## InGaN2 (P3m1), on the lattice of InAlN2
HSEsol results
calculated band gap: 1.5 eV
observed: In0.5Ga0.5N (alloy, wurtzite, P63mc): band gap 1.75 eV (film, 295 K, optical absorption)

## CdTaVO6 (P-1), P-1 order with 67% unlike pairs
PBE+U results
calculated band gap: 2.6 eV

## monoclinic Pd8GeSi7 (Pm), on the lattice of Ni8GeSi7
r2SCAN results
calculated band gap: 0.0 eV

## antiperovskite Cr3GaN (Pm-3m), +3% uniaxial strain along [111], other dimensions held
LDA results
calculated band gap: 0.0 eV

## RuNiAl4 (R-3m)
LDA results
calculated band gap: 0.0 eV

## cubic LiIrAl2 intermetallic (Fm-3m), on the lattice of LiIrGa2
PBE+SOC results
calculated band gap: 0.0 eV

## ZrS2 (zirconium(IV) sulfide), nanosheet, on the lattice of SnS2
HSE06@PBE results
calculated band gap: 2.1 eV

## La2PbSnO6 (R-3)
PBEsol results
calculated band gap: 2.5 eV

## greenockite (cadmium sulphide), +1.6% biaxial strain in the (0001) plane
PBE results
calculated band gap: 1.1 eV
observed: unstrained CdS (P63mc): band gap 2.42 eV (bulk)

## orthorhombic TiTaO4 (titanium tantalum oxide) (Cmmm)
LAK results
calculated band gap: 0.0 eV

## Ge2SSe3 (C2), -1% biaxial strain in the (100) plane
HSE06@PBE results
calculated band gap: 2.6 eV

## tetragonal BiOBr (P4/nmm), -0.75% uniaxial strain along [100]
r²SCAN+D4 results
calculated band gap: 2.6 eV
observed: unstrained BiOBr (P4/nmm): band gap 2.65 eV (powder, diffuse-reflectance absorption edge)

## rhombohedral GeTi3O8 (R3m), +2.4% biaxial strain in the (0001) plane
r2SCAN results
calculated band gap: 3.9 eV

## NbCrSe2 (P-6m2)
RPBE results
remark: not the ground state
calculated band gap: 0.0 eV

## CuTiF6 (P-1)
PBEsol results
calculated band gap: 0.0 eV

## rhombohedral RbSbF6 (rubidium hexafluoroantimonate) (R-3), +2.4% biaxial strain in the (10-10) plane, other dimensions held
GW (G0W0 from PBEsol) results
calculated band gap: 9.5 eV

## orthorhombic CdZnSnO4 (cadmium zinc tin oxide) (Pmma)
PBEsol results
calculated band gap: 0.3 eV

## Li3VO4 (Pmn21), +1.6% uniaxial strain along [010], other dimensions held
PBEsol results
calculated band gap: 3.9 eV
observed: unstrained Li3VO4 (Pmn21): optical gap 3.87 eV (single crystal, UV-visible transmission edge)

## Sn2CrWTe6 (tin chromium tungsten telluride), nanosheet, on the lattice of Ge2CrWTe6
PBEsol results
calculated band gap: 0.0 eV

## monoclinic YNbO4 (yttrium niobate) (P21/c), +1.2% uniaxial strain along [001]
revPBE results
calculated band gap: 2.1 eV
observed: unstrained YNbO4 (monoclinic fergusonite, C2/c): band gap 4.55 eV (powder, UV-vis diffuse reflectance)

## hexagonal Fe2Cu2InAl intermetallic (P-6m2)
revTPSS results
calculated band gap: 0.0 eV

## InCuAsCl, nanosheet
LDA (VWN) results
calculated band gap: 0.0 eV

## tetragonal Ge5Sn (I-4m2), +0.75% uniaxial strain along [001]
PBE results
calculated band gap: 0.0 eV

## monoclinic lithium carbonate, -2.25% biaxial strain in the (100) plane
GLLB-SC results
calculated band gap: 8.6 eV
observed: unstrained Li2CO3 (C2/c): optical gap 7.5 eV (roughly, between 7.1 and 7.6 eV by the onset's assumed shape, at 295 K, by reflection electron energy loss spectroscopy)

## tetragonal Pb3Sn2O7 (lead tin oxide) (I4/mmm), at 15 GPa
PBEsol results
calculated band gap: 2.3 eV

## SnMg2Se6S, nanosheet
HSE06@PBE results
calculated band gap: 2.4 eV

## monoclinic Cd4SnSeTe4 (Cm), on the lattice of SnGe4SeTe4
PBEsol results
calculated band gap: 0.0 eV

## ZrNBr (zirconium nitride bromide), nanosheet
HSE06 results
calculated band gap: 2.9 eV

## MgCdSTe (P3m1), +3% biaxial strain in the (0001) plane, other dimensions held
PBE+D3(BJ) results
calculated band gap: 0.7 eV

## willemite-II silicon nitride, +2.4% uniaxial strain along [001]
PBE results
calculated band gap: 4.0 eV
observed: unstrained Si3N4 (amorphous): band gap 5.0 eV (approximate value)

## tetragonal CuLuF2Cl2 (P4mm)
HSEsol results
calculated band gap: 2.4 eV

## hexagonal InPbNH2 (P-6m2)
TPSS results
calculated band gap: 0.0 eV